Relaxed structures from a DFT study of Ir on Ga's site in GaSb (F-43m)

They can include metastable forms and reference structures, such as a clean host or a free molecule. Learned potentials proposed many of the starting structures, and made any amorphous part.

A periodic cell (Ga63IrSb64, charge +1, atomic moments summing to 0.6 μB), relaxed in r2SCAN+rVV10:
128
Lattice="-12.2093 0 12.2093 0 12.2093 12.2093 -12.2093 12.2093 0" pbc="T T T"
Ga -6.105 6.107 0.008
Ga -9.16 6.117 3.048
Ga -12.2 9.189 3.05
Ga -12.214 15.239 3.044
Ga -3.055 0.041 3.058
Ga -6.11 3.066 3.054
Ga -3.05 6.099 3.05
Ga -6.099 9.151 3.058
Ga -9.119 12.207 3.09
Sb -4.578 4.58 4.578
Sb -7.63 7.63 4.578
Sb -10.672 10.689 4.592
Sb -13.732 13.74 4.595
Ga -6.105 0.025 6.105
Ga -9.153 3.068 6.095
Ga -3.058 3.068 6.113
Ga -12.202 6.108 6.104
Ga -6.105 6.108 6.104
Ga -0.01 6.107 6.105
Ga -9.149 9.149 6.113
Ga -3.06 9.15 6.096
Ga -15.256 9.162 6.112
Ga -12.204 12.208 6.116
Ga -6.104 12.209 6.105
Ga -9.154 15.27 6.115
Sb -7.631 4.58 7.631
Sb -10.684 7.629 7.638
Sb -4.579 7.63 7.631
Sb -13.733 10.686 7.638
Sb -7.631 10.686 7.633
Sb -16.784 13.737 7.636
Sb -10.68 13.743 7.635
Sb -13.735 16.793 7.636
Ga -9.155 0.042 9.15
Ga -6.098 3.067 9.153
Ga -15.26 6.104 9.159
Ga -9.158 6.099 9.159
Ga -3.051 6.115 9.158
Ga -18.309 9.163 9.164
Ga -12.209 9.155 9.163
Ga -6.11 9.152 9.151
Ga -15.257 12.211 9.163
Ga -9.157 12.212 9.16
Ga -12.208 15.267 9.161
Ga -6.108 15.269 9.16
Ga -9.162 18.324 9.163
Sb -10.692 4.564 10.689
Sb -13.735 7.628 10.684
Sb -7.636 7.631 10.685
Sb -16.783 10.687 10.686
Sb -10.683 10.685 10.684
Sb -4.587 10.69 10.675
Sb -19.828 13.739 10.685
Sb -13.734 13.742 10.685
Sb -7.631 13.743 10.682
Sb -16.783 16.793 10.684
Sb -10.682 16.796 10.684
Sb -13.731 19.853 10.686
Ir -12.211 0.031 12.209
Ga -9.174 3.027 12.203
Ga -12.208 6.104 12.21
Ga -6.104 6.108 12.199
Ga -21.381 9.191 12.219
Ga -15.257 9.156 12.209
Ga -9.161 9.157 12.21
Ga -3.035 9.196 12.196
Ga -18.307 12.209 12.214
Ga -12.209 12.211 12.21
Ga -6.112 12.209 12.206
Ga -3.037 15.239 12.212
Ga -15.259 15.266 12.21
Ga -9.159 15.266 12.209
Ga -12.208 18.322 12.21
Sb -13.727 4.563 13.729
Sb -16.781 7.63 13.734
Sb -10.682 7.63 13.736
Sb -19.831 10.687 13.743
Sb -13.735 10.685 13.735
Sb -7.635 10.686 13.734
Sb -22.913 13.618 13.721
Sb -16.786 13.743 13.737
Sb -10.684 13.742 13.735
Sb -4.587 13.739 13.731
Sb -19.849 16.779 13.739
Sb -13.736 16.796 13.735
Sb -7.635 16.794 13.735
Sb -16.778 19.856 13.736
Sb -10.688 19.857 13.734
Sb -13.673 22.979 13.691
Ga -9.157 6.106 15.261
Ga -12.209 9.156 15.257
Ga -6.108 9.164 15.257
Ga -15.26 12.212 15.26
Ga -9.161 12.211 15.257
Ga -18.306 15.27 15.262
Ga -12.21 15.267 15.258
Ga -15.255 18.324 15.257
Sb -13.734 7.63 16.782
Sb -16.787 10.686 16.786
Sb -10.684 10.685 16.782
Sb -13.737 13.743 16.785
Sb -7.634 13.737 16.783
Sb -19.823 13.757 16.805
Sb -22.886 16.78 16.782
Sb -16.785 16.804 16.788
Sb -10.684 16.795 16.781
Sb -19.84 19.843 16.786
Sb -13.736 19.852 16.784
Sb -16.783 22.887 16.786
Ga -9.161 9.162 18.308
Ga -12.213 12.208 18.302
Ga -15.259 15.269 18.309
Ga -18.313 18.324 18.314
Sb -13.745 10.69 19.827
Sb -10.687 13.742 19.824
Sb -16.803 13.756 19.824
Sb -19.838 16.804 19.845
Sb -13.737 16.784 19.846
Sb -16.786 19.844 19.843
Sb -22.892 19.853 19.846
Sb -19.844 22.887 19.844
Ga -15.296 12.21 21.33
Ga -12.222 9.193 21.374
Ga -12.208 15.242 21.372
Sb -13.713 13.629 22.908
Sb -16.778 16.781 22.891
Sb -19.846 19.853 22.893
Sb -22.945 22.98 22.948

A periodic cell (Ga63IrSb64), relaxed in r2SCAN+rVV10:
128
Lattice="-12.2093 0 12.2093 0 12.2093 12.2093 -12.2093 12.2093 0" pbc="T T T"
Ir -0.032 0.005 0.026
Ga -6.109 6.109 -0.001
Ga -3.045 6.089 3.045
Ga -6.103 9.15 3.049
Ga -9.151 6.101 3.05
Sb -4.575 4.572 4.574
Sb -7.63 7.629 4.579
Sb -10.689 10.687 4.57
Sb -13.734 13.729 4.567
Ga -6.106 -0.002 6.106
Ga -9.151 3.049 6.1
Ga -12.206 6.102 6.107
Ga -6.101 6.099 6.102
Ga 0 6.108 6.107
Ga -3.049 9.15 6.102
Ga -15.265 9.156 6.109
Ga -9.16 9.155 6.103
Ga -12.213 12.211 6.103
Ga -6.106 12.201 6.104
Ga -15.259 15.254 6.099
Ga -9.158 15.264 6.107
Sb -7.631 4.576 7.631
Sb -10.683 7.627 7.633
Sb -4.578 7.629 7.63
Sb -13.734 10.681 7.631
Sb -7.631 10.681 7.632
Sb -16.785 13.73 7.628
Sb -10.684 13.735 7.63
Sb -13.734 16.785 7.625
Ga -6.101 3.049 9.152
Ga -9.16 6.095 9.163
Ga -3.051 6.101 9.152
Ga -18.317 9.158 9.158
Ga -12.212 9.152 9.161
Ga -6.101 9.156 9.161
Ga 0 9.179 9.179
Ga -15.262 12.205 9.158
Ga -9.158 12.211 9.159
Ga -12.209 15.264 9.156
Ga -6.109 15.265 9.155
Sb -10.686 4.563 10.684
Sb -13.735 7.623 10.684
Sb -7.631 7.629 10.684
Sb -16.787 10.68 10.684
Sb -10.684 10.68 10.683
Sb -4.569 10.687 10.689
Sb -19.844 13.735 10.679
Sb -13.734 13.734 10.68
Sb -7.629 13.735 10.683
Sb -16.788 16.787 10.682
Sb -10.682 16.788 10.682
Sb -13.736 19.842 10.685
Ga -12.211 6.091 12.21
Ga -6.107 6.101 12.206
Ga -21.39 9.182 12.207
Ga -15.261 9.15 12.208
Ga -9.161 9.153 12.212
Ga -18.316 12.209 12.205
Ga -12.211 12.208 12.21
Ga -6.103 12.21 12.211
Ga -21.37 15.25 12.214
Ga -15.261 15.26 12.208
Ga -9.156 15.263 12.209
Ga -12.208 18.315 12.209
Ga -15.258 21.365 12.217
Sb -13.732 4.557 13.73
Sb -16.784 7.623 13.735
Sb -10.685 7.622 13.733
Sb -19.845 10.685 13.735
Sb -13.735 10.677 13.735
Sb -7.631 10.681 13.734
Sb -22.939 13.668 13.663
Sb -16.788 13.733 13.734
Sb -10.681 13.734 13.734
Sb -4.566 13.728 13.73
Sb -19.841 16.787 13.741
Sb -13.734 16.786 13.734
Sb -7.625 16.785 13.733
Sb -16.794 19.833 13.743
Sb -10.684 19.843 13.735
Sb -13.683 22.925 13.685
Ga -24.405 15.239 15.246
Ga -12.208 9.149 15.26
Ga -6.11 9.155 15.265
Ga -21.372 12.211 15.254
Ga -15.26 12.208 15.259
Ga -9.158 12.205 15.261
Ga -18.313 15.262 15.261
Ga -12.209 15.26 15.261
Ga -6.097 15.253 15.256
Ga -21.366 18.314 15.265
Ga -15.263 18.309 15.261
Ga -12.216 21.364 15.26
Ga -15.252 24.401 15.251
Sb -13.735 7.623 16.784
Sb -16.787 10.68 16.787
Sb -10.684 10.68 16.786
Sb -19.841 13.741 16.788
Sb -13.735 13.733 16.787
Sb -7.627 13.73 16.784
Sb -22.888 16.786 16.787
Sb -16.793 16.787 16.789
Sb -10.682 16.788 16.787
Sb -19.843 19.838 16.792
Sb -13.744 19.833 16.792
Sb -16.791 22.885 16.789
Ga -9.159 9.157 18.315
Ga -12.207 12.209 18.315
Ga -15.264 15.263 18.309
Ga -18.318 18.313 18.316
Sb -13.736 10.685 19.844
Sb -16.79 13.742 19.837
Sb -10.678 13.734 19.841
Sb -19.844 16.791 19.841
Sb -13.743 16.786 19.84
Sb -16.794 19.84 19.841
Sb -19.847 22.888 19.845
Sb -22.893 19.854 19.851
Ga -15.256 12.212 21.37
Ga -12.213 15.251 21.363
Ga -21.37 18.321 21.367
Ga -15.268 18.316 21.364
Ga -21.38 24.41 21.379
Sb -13.665 13.671 22.933
Sb -16.79 16.787 22.887
Sb -19.854 19.854 22.892
Sb -22.974 22.984 22.969
Ga -15.246 15.24 24.401

A periodic cell (Ga63IrSb64, charge -2), relaxed in r2SCAN+rVV10:
128
Lattice="-12.2093 0 12.2093 0 12.2093 12.2093 -12.2093 12.2093 0" pbc="T T T"
Sb -4.579 4.579 4.576
Sb -7.636 7.634 4.577
Sb -10.684 10.688 4.567
Sb -13.746 13.751 4.563
Ga -6.106 6.104 6.104
Ga -9.165 9.168 6.103
Ga -12.217 12.222 6.085
Ga -15.264 15.255 6.109
Sb -7.639 4.578 7.633
Sb -10.684 7.631 7.631
Sb -4.578 7.634 7.633
Sb -13.738 10.691 7.625
Sb -7.627 10.686 7.632
Sb -16.807 13.741 7.635
Sb -10.684 13.739 7.625
Sb -13.741 16.795 7.631
Ga -6.141 3.036 9.178
Ga -9.168 6.101 9.169
Ga -12.218 9.162 9.154
Ga -6.093 9.171 9.17
Ga -15.276 12.211 9.154
Ga -9.154 12.219 9.156
Ga -12.209 15.269 9.154
Ga -15.258 18.324 9.172
Sb -10.694 4.569 10.686
Sb -13.742 7.632 10.683
Sb -7.627 7.633 10.684
Sb -16.808 10.692 10.685
Sb -10.681 10.685 10.681
Sb -4.549 10.694 10.685
Sb -19.9 13.725 10.69
Sb -13.74 13.739 10.68
Sb -7.621 13.738 10.684
Sb -16.801 16.788 10.681
Sb -10.684 16.796 10.683
Sb -13.728 19.867 10.681
Ga -12.218 6.1 12.216
Ga -15.276 9.163 12.205
Ga -9.152 9.162 12.216
Ga -18.355 12.214 12.211
Ga -12.211 12.212 12.21
Ga -6.075 12.223 12.215
Ga -15.272 15.265 12.212
Ga -9.153 15.269 12.207
Ga -18.314 18.321 12.222
Ga -12.21 18.334 12.21
Ga -15.194 21.434 12.244
Ga -21.445 15.216 12.254
Sb -13.742 4.573 13.744
Sb -16.801 7.639 13.74
Sb -10.682 7.631 13.737
Sb -19.893 10.691 13.729
Sb -13.74 10.683 13.737
Sb -7.619 10.692 13.733
Sb -23.065 13.68 13.691
Sb -16.803 13.734 13.733
Sb -10.681 13.738 13.737
Sb -4.543 13.748 13.737
Sb -19.857 16.778 13.723
Sb -13.737 16.793 13.732
Sb -7.627 16.792 13.738
Sb -16.763 19.864 13.718
Sb -10.685 19.869 13.73
Sb -13.62 23.039 13.657
Ga -18.341 9.179 15.247
Ga -21.431 12.261 15.222
Ga -9.169 18.325 15.249
Ga -12.241 21.415 15.226
Ga -15.227 24.382 15.235
Ga -15.26 6.112 15.255
Ga -12.208 9.159 15.269
Ga -15.27 12.215 15.263
Ga -9.152 12.209 15.267
Ga -6.097 15.25 15.252
Ga -24.391 15.281 15.275
Ga -18.325 15.272 15.263
Ga -12.214 15.266 15.265
Ga -21.355 18.317 15.267
Ga -15.265 18.329 15.26
Ga -18.296 21.373 15.26
Sb -13.74 7.635 16.795
Sb -16.796 10.683 16.789
Sb -10.684 10.687 16.796
Sb -19.852 13.733 16.778
Sb -13.738 13.735 16.793
Sb -7.629 13.738 16.794
Sb -22.884 16.809 16.803
Sb -16.788 16.794 16.782
Sb -10.682 16.791 16.789
Sb -19.829 19.851 16.778
Sb -13.728 19.855 16.774
Sb -16.781 22.904 16.782
Ga -12.205 6.107 18.314
Ga -15.254 9.175 18.326
Ga -18.315 12.222 18.314
Ga -12.212 12.212 18.336
Ga -9.173 15.248 18.327
Ga -21.359 15.272 18.312
Ga -15.269 15.273 18.318
Ga -18.314 18.321 18.312
Ga -12.218 18.321 18.31
Ga -21.356 21.365 18.314
Ga -15.265 21.372 18.302
Ga -18.31 24.405 18.308
Sb -16.777 13.733 19.849
Sb -19.837 16.79 19.84
Sb -13.734 16.79 19.841
Sb -22.885 19.826 19.822
Sb -16.787 19.851 19.833
Sb -19.832 22.895 19.828
Sb -13.733 10.687 19.872
Sb -10.691 13.733 19.872
Ga -15.211 12.261 21.416
Ga -12.253 15.236 21.404
Ga -18.307 15.273 21.362
Ga -21.36 18.319 21.36
Ga -15.272 18.318 21.356
Ga -24.373 21.356 21.353
Ga -18.322 21.366 21.356
Ga -21.39 24.361 21.37
Sb -16.794 16.802 22.89
Sb -19.83 19.831 22.889
Sb -22.933 22.896 22.903
Sb -13.656 13.686 23.021
Ir -24.35 24.391 24.349
Ga -15.243 15.267 24.377
Ga -18.313 18.317 24.41
Ga -21.38 21.37 24.361

A periodic cell (Ga63IrSb64, charge -1, atomic moments summing to 0.6 μB), relaxed in r2SCAN+rVV10:
128
Lattice="-12.2093 0 12.2093 0 12.2093 12.2093 -12.2093 12.2093 0" pbc="T T T"
Sb -4.578 4.579 4.578
Sb -7.633 7.632 4.578
Sb -10.683 10.685 4.572
Sb -13.737 13.74 4.571
Ga -12.213 6.105 6.106
Ga -6.106 6.104 6.106
Ga -9.162 9.16 6.105
Ga -12.211 12.211 6.097
Ga -15.259 15.261 6.106
Sb -7.634 4.577 7.635
Sb -10.684 7.627 7.634
Sb -4.578 7.633 7.634
Sb -13.735 10.682 7.629
Sb -7.63 10.684 7.63
Sb -16.791 13.737 7.631
Sb -10.684 13.735 7.628
Sb -13.737 16.793 7.632
Ga -9.168 6.093 9.168
Ga -12.213 9.154 9.159
Ga -6.104 9.16 9.163
Ga -15.264 12.207 9.157
Ga -9.156 12.212 9.157
Ga -18.32 15.258 9.166
Ga -12.208 15.265 9.157
Ga -15.253 18.326 9.168
Sb -10.691 4.553 10.691
Sb -13.734 7.624 10.686
Sb -7.633 7.627 10.684
Sb -16.792 10.682 10.684
Sb -10.683 10.681 10.683
Sb -4.571 10.685 10.684
Sb -19.857 13.734 10.687
Sb -13.737 13.736 10.682
Sb -7.627 13.735 10.684
Sb -16.789 16.792 10.683
Sb -10.684 16.794 10.684
Sb -13.73 19.869 10.684
Ir -12.205 0.008 12.206
Ga -12.214 6.087 12.214
Ga -6.105 6.106 12.213
Ga -15.264 9.154 12.208
Ga -9.158 9.154 12.213
Ga -18.325 12.209 12.211
Ga -12.21 12.21 12.21
Ga -6.096 12.211 12.212
Ga -21.395 15.226 12.239
Ga -15.263 15.264 12.212
Ga -9.156 15.265 12.208
Ga -12.21 18.333 12.21
Ga -15.232 21.405 12.231
Sb -13.736 4.553 13.737
Sb -16.789 7.628 13.737
Sb -10.686 7.624 13.735
Sb -19.854 10.682 13.736
Sb -13.736 10.68 13.737
Sb -7.629 10.682 13.735
Sb -22.965 13.655 13.696
Sb -16.791 13.735 13.735
Sb -10.681 13.736 13.737
Sb -4.571 13.739 13.737
Sb -19.845 16.781 13.734
Sb -13.734 16.794 13.734
Sb -7.631 16.793 13.737
Sb -16.78 19.848 13.731
Sb -10.684 19.869 13.73
Sb -13.677 22.998 13.679
Ga -12.231 21.404 15.234
Ga -15.254 6.098 15.254
Ga -18.318 9.161 15.258
Ga -12.208 9.154 15.264
Ga -21.377 12.225 15.253
Ga -15.264 12.211 15.264
Ga -9.156 12.207 15.264
Ga -24.392 15.24 15.25
Ga -18.317 15.264 15.267
Ga -12.212 15.264 15.264
Ga -6.106 15.261 15.258
Ga -21.364 18.309 15.263
Ga -15.263 18.32 15.263
Ga -9.167 18.326 15.253
Ga -18.311 21.363 15.262
Ga -15.255 24.408 15.255
Sb -13.737 7.628 16.789
Sb -16.79 10.683 16.791
Sb -10.684 10.682 16.791
Sb -19.839 13.735 16.788
Sb -13.735 13.735 16.791
Sb -7.631 13.736 16.791
Sb -22.892 16.788 16.788
Sb -16.787 16.789 16.787
Sb -10.683 16.792 16.789
Sb -19.839 19.838 16.785
Sb -13.731 19.847 16.781
Sb -16.79 22.891 16.79
Ga -15.258 9.162 18.318
Ga -18.314 12.214 18.316
Ga -12.211 12.209 18.324
Ga -21.362 15.263 18.311
Ga -15.265 15.264 18.317
Ga -9.165 15.258 18.319
Ga -24.414 18.314 18.315
Ga -18.314 18.312 18.314
Ga -21.362 21.362 18.315
Ga -15.261 21.363 18.311
Ga -18.315 24.416 18.315
Sb -16.786 13.734 19.84
Sb -19.839 16.785 19.84
Sb -13.734 16.781 19.846
Sb -22.891 19.841 19.84
Sb -16.784 19.837 19.84
Sb -19.841 22.891 19.841
Sb -13.735 10.682 19.853
Sb -10.686 13.733 19.855
Ga -15.251 12.225 21.378
Ga -12.238 15.226 21.394
Ga -18.31 15.263 21.363
Ga -21.362 18.315 21.363
Ga -15.263 18.309 21.365
Ga -24.385 21.392 21.382
Ga -18.314 21.361 21.363
Ga -21.379 24.397 21.379
Sb -16.787 16.787 22.893
Sb -19.84 19.841 22.892
Sb -13.693 13.654 22.965
Sb -22.951 22.966 22.951
Ga -15.249 15.239 24.391
Ga -18.314 18.314 24.415
Ga -21.382 21.392 24.385

A periodic cell (Ga63IrSb64, charge +1, atomic moments summing to 0.6 μB), relaxed in r2SCAN+rVV10:
128
Lattice="-12.2093 0 12.2093 0 12.2093 12.2093 -12.2093 12.2093 0" pbc="T T T"
Ir -0.009 0.011 0.009
Ga -3.045 3.04 0.005
Ga -6.107 6.109 0.008
Ga -9.171 9.179 0.011
Ga -3.049 6.097 3.05
Ga -12.213 15.25 3.05
Ga -3.049 0.022 3.054
Ga -6.11 3.064 3.057
Ga -9.157 6.111 3.052
Ga -6.097 9.149 3.056
Ga -12.197 9.173 3.052
Ga -9.151 12.201 3.059
Sb -4.576 4.58 4.578
Sb -7.63 7.633 4.579
Sb -10.678 10.685 4.591
Sb -13.736 13.742 4.587
Ga -6.103 0.016 6.105
Ga -9.15 3.065 6.097
Ga -3.058 3.064 6.114
Ga -12.201 6.11 6.103
Ga -6.104 6.105 6.105
Ga -0.007 6.11 6.108
Ga -9.151 9.147 6.116
Ga -3.057 9.147 6.096
Ga -15.26 9.166 6.108
Ga -12.21 12.213 6.111
Ga -6.104 12.207 6.105
Ga -9.161 15.269 6.115
Sb -7.632 4.581 7.633
Sb -10.686 7.628 7.639
Sb -4.578 7.633 7.631
Sb -13.733 10.685 7.634
Sb -7.631 10.688 7.635
Sb -16.786 13.737 7.634
Sb -10.684 13.737 7.636
Sb -13.732 16.793 7.636
Ga -9.158 0.026 9.155
Ga -12.203 3.048 9.155
Ga -6.098 3.064 9.153
Ga -15.258 6.113 9.159
Ga -9.159 6.098 9.162
Ga -3.054 6.11 9.157
Ga -6.112 9.148 9.156
Ga -18.311 9.167 9.159
Ga -12.209 9.16 9.162
Ga -0.012 9.178 9.167
Ga -15.259 12.212 9.16
Ga -9.16 12.211 9.162
Ga -3.057 12.201 9.151
Ga -12.209 15.264 9.163
Ga -6.114 15.268 9.162
Ga -9.165 18.324 9.166
Sb -10.689 4.567 10.691
Sb -13.731 7.633 10.687
Sb -7.637 7.628 10.688
Sb -16.785 10.686 10.685
Sb -10.684 10.684 10.687
Sb -4.584 10.685 10.681
Sb -19.836 13.741 10.681
Sb -13.734 13.737 10.685
Sb -7.634 13.735 10.687
Sb -16.784 16.793 10.687
Sb -10.686 16.792 10.687
Sb -13.734 19.85 10.684
Ga -9.155 3.047 12.204
Ga -12.209 6.103 12.21
Ga -6.1 6.111 12.202
Ga -15.257 9.161 12.209
Ga -9.159 9.159 12.211
Ga -3.044 9.172 12.198
Ga -18.311 12.213 12.208
Ga -12.209 12.211 12.21
Ga -6.106 12.212 12.211
Ga -15.258 15.265 12.21
Ga -9.161 15.264 12.209
Ga -12.21 18.321 12.209
Sb -13.726 4.566 13.729
Sb -16.78 7.629 13.732
Sb -10.685 7.631 13.732
Sb -19.834 10.686 13.738
Sb -13.732 10.685 13.734
Sb -7.632 10.686 13.734
Sb -22.933 13.675 13.683
Sb -16.784 13.737 13.732
Sb -10.684 13.736 13.735
Sb -4.581 13.74 13.739
Sb -19.837 16.794 13.743
Sb -13.732 16.792 13.732
Sb -7.635 16.792 13.732
Sb -16.784 19.853 13.741
Sb -10.687 19.85 13.734
Sb -13.681 22.954 13.685
Ga -9.157 6.111 15.259
Ga -12.207 9.16 15.257
Ga -6.106 9.165 15.26
Ga -15.258 12.212 15.257
Ga -9.159 12.211 15.259
Ga -18.303 15.27 15.257
Ga -12.209 15.265 15.257
Ga -15.253 18.324 15.253
Sb -13.731 7.629 16.78
Sb -16.785 10.689 16.785
Sb -10.684 10.686 16.785
Sb -13.732 13.737 16.782
Sb -7.632 13.736 16.786
Sb -19.839 13.754 16.787
Sb -22.884 16.791 16.786
Sb -16.784 16.805 16.783
Sb -10.686 16.792 16.784
Sb -19.838 19.844 16.788
Sb -13.74 19.852 16.787
Sb -16.786 22.893 16.785
Ga -9.157 9.165 18.31
Ga -12.208 12.212 18.309
Ga -15.257 15.269 18.301
Ga -18.313 18.322 18.314
Sb -13.739 10.685 19.831
Sb -10.682 13.743 19.831
Sb -16.786 13.755 19.84
Sb -19.843 16.803 19.844
Sb -13.744 16.792 19.838
Sb -16.788 19.845 19.84
Sb -22.888 19.856 19.844
Sb -19.843 22.894 19.841
Sb -13.681 13.676 22.93
Sb -16.785 16.79 22.885
Sb -19.845 19.856 22.89
Sb -22.953 22.976 22.95

A periodic cell (Ga26IrSb27, charge +2), relaxed in HSE06:
54
Lattice="9.157 0 -9.157 0 9.157 -9.157 9.157 9.157 0" pbc="T T T"
Sb 10.561 10.588 -16.894
Sb 13.714 13.703 -16.793
Sb 16.785 16.818 -16.786
Ga 12.186 9.152 -15.275
Sb 10.678 13.701 -13.758
Sb 10.68 7.642 -13.721
Sb 7.621 10.674 -13.702
Sb 13.725 10.705 -13.745
Sb 16.77 13.705 -13.733
Sb 13.723 16.735 -13.744
Ga 6.11 6.09 -12.199
Ga 9.149 9.144 -12.192
Ga 12.185 12.193 -12.204
Sb 10.68 4.6 -10.693
Sb 7.621 7.621 -10.684
Sb 13.725 7.645 -10.692
Sb 4.593 10.67 -10.685
Sb 10.671 10.675 -10.683
Sb 7.637 13.729 -10.681
Sb 13.733 13.706 -10.698
Sb 10.669 16.815 -10.702
Sb 16.88 10.604 -10.603
Ga 9.148 6.107 -9.164
Ga 6.109 9.144 -9.161
Ga 12.188 9.144 -9.166
Ga 9.148 12.193 -9.165
Ir 9.14 18.194 -9.175
Ga 6.108 3.046 -9.105
Ga 3.055 6.104 -9.121
Sb 7.619 4.599 -7.634
Sb 4.573 7.644 -7.635
Sb 10.674 7.62 -7.645
Sb 7.625 10.675 -7.647
Sb 13.705 10.671 -7.645
Sb 10.659 13.728 -7.649
Ga 6.064 0.063 -6.072
Ga 9.081 3.04 -6.114
Ga 3.049 3.076 -6.124
Ga 0.037 6.103 -6.084
Ga 6.075 6.109 -6.099
Ga 12.184 6.084 -6.131
Ga 9.149 9.146 -6.137
Ga 6.109 12.193 -6.128
Sb 4.57 4.57 -4.587
Sb 7.62 7.642 -4.608
Sb 10.675 10.676 -4.627
Ga 3.076 0.064 -3.098
Ga 0.061 3.05 -3.061
Ga 3.07 6.108 -3.069
Ga 9.108 6.098 -3.087
Ga 6.109 9.151 -3.057
Ga 6.093 3.075 -3.047
Ga 3.027 3.036 -0.064
Ga 6.086 6.102 -0.045

A periodic cell (Ga26IrSb27, charge +1, net moment 1 μB), relaxed in HSE06:
54
Lattice="9.157 0 -9.157 0 9.157 -9.157 9.157 9.157 0" pbc="T T T"
Sb 10.652 10.554 -16.807
Sb 13.724 13.723 -16.797
Sb 16.818 16.85 -16.845
Ga 9.172 6.131 -15.265
Ga 9.142 12.177 -15.27
Sb 10.685 7.629 -13.721
Sb 7.628 10.68 -13.715
Sb 13.725 10.709 -13.745
Sb 10.675 13.723 -13.745
Sb 16.779 13.722 -13.743
Sb 13.726 16.762 -13.744
Ga 9.151 9.142 -12.2
Ga 12.189 12.204 -12.207
Ga 15.261 15.249 -12.206
Sb 10.669 4.552 -10.682
Sb 7.628 7.615 -10.684
Sb 13.711 7.628 -10.701
Sb 16.798 10.536 -10.682
Sb 4.592 10.677 -10.681
Sb 10.669 10.68 -10.685
Sb 7.629 13.746 -10.687
Sb 13.727 13.721 -10.688
Sb 10.618 16.85 -10.659
Ga 9.147 6.082 -9.163
Ga 6.11 9.141 -9.161
Ga 12.188 9.142 -9.17
Ir 18.306 9.16 -9.165
Ga 9.146 12.209 -9.167
Ga 3.037 6.133 -9.138
Ga 15.268 12.173 -9.145
Sb 7.632 4.549 -7.641
Sb 4.584 7.631 -7.629
Sb 10.669 7.615 -7.647
Sb 7.626 10.682 -7.646
Sb 13.702 10.677 -7.645
Sb 10.663 13.744 -7.646
Ga 6.088 0.057 -6.098
Ga 6.097 6.08 -6.118
Ga 12.193 6.091 -6.122
Ga 3.075 9.141 -6.076
Ga 9.144 9.141 -6.131
Ga 6.105 12.204 -6.124
Ga 12.197 12.231 -6.12
Sb 4.571 4.569 -4.587
Sb 7.612 7.627 -4.608
Sb 10.668 10.678 -4.618
Ga 3.054 0.057 -3.072
Ga 6.1 3.07 -3.05
Ga 3.044 6.079 -3.056
Ga 9.129 6.121 -3.071
Ga 6.058 9.135 -3.103
Ga 9.168 12.178 -3.053
Ga 3.033 3.017 -0.015
Ga 6.095 6.123 -0.03

A periodic cell (Ga26IrSb27), relaxed in HSE06:
54
Lattice="9.157 0 -9.157 0 9.157 -9.157 9.157 9.157 0" pbc="T T T"
Sb 16.906 16.947 -16.914
Sb 13.745 13.759 -16.798
Sb 10.76 10.494 -16.692
Ga 9.155 6.18 -15.293
Ga 9.212 12.156 -15.257
Ga 15.273 12.236 -15.274
Ga 12.216 15.267 -15.257
Sb 10.699 7.612 -13.702
Sb 7.649 10.691 -13.709
Sb 13.73 10.743 -13.739
Sb 10.677 13.763 -13.721
Sb 16.8 13.755 -13.743
Sb 13.737 16.811 -13.733
Ga 9.165 9.143 -12.19
Ga 6.12 12.229 -12.191
Ga 12.198 12.236 -12.194
Ga 15.258 15.263 -12.21
Sb 16.716 10.447 -10.77
Sb 10.664 4.49 -10.663
Sb 7.644 7.607 -10.671
Sb 13.7 7.61 -10.701
Sb 4.602 10.688 -10.662
Sb 10.675 10.7 -10.676
Sb 7.634 13.78 -10.682
Sb 13.731 13.752 -10.665
Sb 10.551 16.946 -10.57
Ir 9.165 0.226 -9.15
Ga 9.158 6.05 -9.155
Ga 3.014 6.181 -9.154
Ga 15.294 6.179 -9.153
Ga 12.191 9.142 -9.166
Ga 15.282 12.135 -9.198
Ga 9.153 12.239 -9.159
Ga 6.124 9.142 -9.148
Ga 3.045 12.148 -9.103
Sb 7.652 4.49 -7.646
Sb 4.612 7.611 -7.615
Sb 10.671 7.609 -7.642
Sb 7.636 10.7 -7.638
Sb 13.71 10.685 -7.647
Sb 10.677 13.772 -7.634
Ga 6.128 0.062 -6.123
Ga 6.13 6.037 -6.131
Ga 9.146 9.143 -6.122
Ga 12.195 12.23 -6.119
Ga 3.155 9.104 -6.002
Sb 4.578 4.561 -4.578
Sb 7.611 7.611 -4.612
Sb 10.668 10.686 -4.605
Ga 5.991 9.103 -3.164
Ga 3.032 0.061 -3.029
Ga 3.025 6.037 -3.027
Ga 9.164 6.178 -3.026
Ga 9.113 12.141 -3.041

A periodic cell (Ga26IrSb27, charge -1, net moment 1 μB), relaxed in HSE06:
54
Lattice="9.157 0 -9.157 0 9.157 -9.157 9.157 9.157 0" pbc="T T T"
Ga 15.3 15.301 -18.29
Ga 12.2 12.174 -18.241
Sb 16.944 16.874 -16.938
Sb 13.741 13.761 -16.786
Sb 10.716 10.574 -16.726
Ga 9.217 12.183 -15.252
Ga 15.254 12.224 -15.255
Ga 18.295 15.298 -15.291
Ga 12.222 15.273 -15.244
Sb 10.691 7.608 -13.724
Sb 7.649 10.684 -13.727
Sb 13.731 10.7 -13.733
Sb 10.684 13.761 -13.721
Sb 16.783 13.759 -13.738
Sb 13.732 16.843 -13.73
Ga 12.186 6.062 -12.182
Ga 9.166 9.14 -12.2
Ga 6.106 12.197 -12.195
Ga 12.213 12.223 -12.207
Ga 18.249 12.175 -12.199
Ga 9.174 15.295 -12.175
Ga 15.243 15.273 -12.216
Sb 10.669 4.508 -10.667
Sb 7.635 7.614 -10.67
Sb 13.73 7.608 -10.69
Sb 16.759 10.541 -10.722
Sb 4.573 10.682 -10.655
Sb 10.682 10.692 -10.678
Sb 7.622 13.747 -10.686
Sb 13.725 13.758 -10.672
Sb 10.51 16.874 -10.532
Ga 9.155 6.056 -9.152
Ga 12.205 9.137 -9.164
Ga 9.153 12.224 -9.152
Ga 15.273 12.166 -9.215
Ga 12.161 15.306 -9.166
Ir 9.164 0.186 -9.142
Ga 6.104 9.139 -9.14
Sb 7.639 4.51 -7.638
Sb 4.579 7.61 -7.615
Sb 10.672 7.614 -7.633
Sb 7.626 10.69 -7.624
Sb 13.733 10.68 -7.648
Sb 10.687 13.743 -7.617
Ga 6.172 0.018 -6.165
Ga 6.121 6.061 -6.122
Ga 3.095 9.145 -6.05
Ga 9.142 9.138 -6.1
Ga 12.205 12.197 -6.104
Sb 4.575 4.562 -4.571
Sb 7.613 7.607 -4.579
Sb 10.659 10.684 -4.576
Ga 6.053 9.146 -3.099
Ga 2.979 0.018 -2.98
